DFT results

* C₄H₁₄Cl₄N₂Pd [P2₁/c, No. 14]: r²SCAN+rVV10 volume 10 Å³/atom; vs lab value: volume = 10.59 Å³/atom (293 K, diffraction)
* CoTi₃ [Cmcm, No. 63]: DFT (r2SCAN) volume 15 Å³/atom
* RbPo [Pbam, No. 55]: r²SCAN+rVV10 volume 41 Å³/atom
* GaZnIrMn [F4̄3m, No. 216]: DFT (r2SCAN) volume 14 Å³/atom
* Ba2SeI [R-3m]: r²SCAN+rVV10 volume 39 Å³/atom
* BiVO3F [P21/c]: r²SCAN+U volume 14 Å³/atom
* YMn3Ni2 [Cmmm]: DFT (r2SCAN) volume 16 Å³/atom
* Mg₇H₄P₆O₂₄ [P1̄, No. 2]: DFT (r2SCAN) volume 10 Å³/atom; vs lab value: volume = 10.16 Å³/atom (296 K, diffraction)
* Pu₃HgNa₄S₈ [R3̄m, No. 166]: DFT (r2SCAN) volume 23 Å³/atom
* Ga₃₄Cu₁₀Ta₇ [Cmmm, No. 65]: DFT (r2SCAN) volume 16 Å³/atom
* Tl₂Li₅ [R3̄m, No. 166]: DFT (r2SCAN) volume 19 Å³/atom; vs lab value: volume = 18.71 Å³/atom (diffraction)
* Y₃AsSe₂ [P3̄m1, No. 164]: DFT (r2SCAN) volume 24 Å³/atom
* Cu₂AgCs₂Br₆ [C2/m, No. 12]: r²SCAN+rVV10 volume 31 Å³/atom
* SnHg₆P₄Cl₆ [P2₁3, No. 198]: DFT (r2SCAN) volume 25 Å³/atom; vs lab value: volume = 24.56 Å³/atom (diffraction)
* CdFr₂Se₂ [Ibam, No. 72]: r²SCAN+rVV10 volume 39 Å³/atom
* VO₅I [Cc, No. 9]: r²SCAN+rVV10 volume 14 Å³/atom
* NpPa₄O₁₀ [R3̄m, No. 166]: DFT (r2SCAN) volume 14 Å³/atom
* TaCdLaBaO₆ [Cm, No. 8]: DFT (r2SCAN) volume 14 Å³/atom
* Ga₅CuMg [P4/mmm, No. 123]: DFT (r2SCAN) volume 17 Å³/atom
* MoCrRh6 [P4/mmm]: DFT (r2SCAN) volume 14 Å³/atom
* Tl2US2Br4 [C2/m]: r²SCAN+rVV10 volume 31 Å³/atom
* TiMnCuS₄ [Imma, No. 74]: DFT (r2SCAN) volume 18 Å³/atom
* CuInCrTe3 [P21/m]: r²SCAN+rVV10 volume 25 Å³/atom
* AlGaCoO₄ [P4₁, No. 76]: r²SCAN+U volume 10 Å³/atom
* Sn₃ScCa₄ [I4/mcm, No. 140]: DFT (r2SCAN) volume 29 Å³/atom
* Cu₂UGe₂ [I4/mmm, No. 139]: DFT (r2SCAN) volume 17 Å³/atom
* Al₈Zn₂Cr [C2/m, No. 12]: DFT (r2SCAN) volume 15 Å³/atom
* SnCaI₄ [C2/m, No. 12]: r²SCAN+rVV10 volume 41 Å³/atom
* Ba2IrSbN [P4/mmm]: r²SCAN+rVV10 volume 27 Å³/atom
* N₂H₈MnCl₆ [I4/m, No. 87]: r²SCAN+U+rVV10 volume 13 Å³/atom
* CuBa₂F₆ [Cmce, No. 64]: r²SCAN+U volume 15 Å³/atom; vs lab value: volume = 15.09 Å³/atom (diffraction)
* BiCrI6 [C2]: r²SCAN+U+rVV10 volume 39 Å³/atom